According to r2SCAN shifted to the HSE06 gap + spin-orbit coupling, monoclinic PbBAsS4 [#4] has a refractive index at 589 nm normal to the ab plane of 2.74, an a-axis refractive index at 589 nm of 2.96 and a b-axis refractive index at 589 nm of 3.34.

At the r²SCAN level, Ba2NiIrGa6 [R-3m] shows an absorptive part of the interband relative permittivity at 0.5 eV of 35, an absorptive part of the interband relative permittivity at 0.75 eV of 48, an absorptive part of the interband relative permittivity at 1 eV of 37, an absorptive part of the interband relative permittivity at 1.25 eV of 30, an absorptive part of the interband relative permittivity at 1.5 eV of 25 and an absorptive part of the interband relative permittivity at 2 eV of 22.

According to r²SCAN, cubic ScRh2 [#227] has an absorptive part of the interband relative permittivity at 0.5 eV of 85, an absorptive part of the interband relative permittivity at 0.75 eV of 75, an absorptive part of the interband relative permittivity at 1 eV of 63, an absorptive part of the interband relative permittivity at 1.25 eV of 47, an absorptive part of the interband relative permittivity at 1.5 eV of 49 and an absorptive part of the interband relative permittivity at 2 eV of 37.

According to r2SCAN+rVV10, monoclinic RbCuAu2S2 [#12] has a number of 3p electrons per sulfur atom in filled states of 4.8 and a DOS-weighted average of E − E_VBM over occupied S 3p states of -3.85 eV.

At the r2SCAN+rVV10 level, monoclinic C12H14Cl2I4N2Pb [#14] shows an elastic constant C11 of 22.6 GPa, an elastic constant C12 of 8.1 GPa, an elastic constant C13 of 9.5 GPa, an elastic constant C22 of 11.6 GPa, an elastic constant C23 of 10.8 GPa and an elastic constant C33 of 26.5 GPa.

At the r²SCAN level, tetragonal ScPt3Zn2 [#123] shows a volume-normalised absorption cross-section of a small spherical particle in water over 400–700 nm of 18 μm²/μm³ and a volume-normalised absorption cross-section of a small spherical particle in water over 700–1350 nm of 4.2 μm²/μm³.

At the r2SCAN+rVV10 level, monoclinic SrCaN [#11] shows a Sr 4d partial density of states at the Fermi level per eV per Sr atom of 0.29, a Ca 3d partial density of states at the Fermi level per eV per Ca atom of 0.14 and a N 2p partial density of states at the Fermi level per eV per N atom of 0.099.

According to r²SCAN, cubic Rb2NaCoH6 [#225] has an electron DOS effective mass of 1.7 m0, an effective conduction band density of states (300 K) of 5.7e+19 cm⁻³, an energy separation between the two lowest conduction bands of 2.12 eV and a VB1–VB2 splitting of 0.00 eV.

As measured, Tm2In (P63/mmc) has a volume of 26.58 Å³/atom (diffraction). At the r²SCAN level, hexagonal Tm2In [#194] shows a volume of 26.6 Å³ per atom.

According to r²SCAN, ScZnAl [P-6m2] has a daylight transmission at 10 nm thickness of 35 %, a width of the energy range where the principal components of Re ε differ in sign of 0.00 eV and an average interband ε₂ between 800 and 2500 nm of 26.

At the r2SCAN+rVV10 level, monoclinic Rb2ZrCl8 [#12] shows an average Rb Bader charge of 0.89 e, an average Zr Bader charge of 2.47 e and an average Cl Bader charge of -0.53 e.

According to r²SCAN, U2CuSb4 [P-4m2] has an average Bader volume per U atom of 22.7 Å³, an average Bader volume per Cu atom of 15.0 Å³ and an average Bader volume per Sb atom of 29.8 Å³.